{"formula": "LaMnO3", "sg": "Pm-3m", "xc": "hybrid DFT (HSE06)", "magnetic moment [μB/atom]": 0.80}
{"formula": "VPt3", "sg": "Pm-3m", "xc": "hybrid DFT (HSE06)", "volume [Å³/atom]": 14.9, "lab value": "volume 14.49 Å³/atom (diffraction)"}
{"formula": "SiAl₂C", "sg": "R3̄m, #166", "xc": "hybrid DFT (HSE06)", "density of states within about 0.2 eV of the Fermi level [states/eV per atom]": 0.175, "mean Fermi velocity [10⁵ m/s]": 10.85}
{"formula": "Ti2FeN", "sg": "P63/mmc", "xc": "DFT-LDA", "remark": "doubtful", "volume [Å³/atom]": 10.9}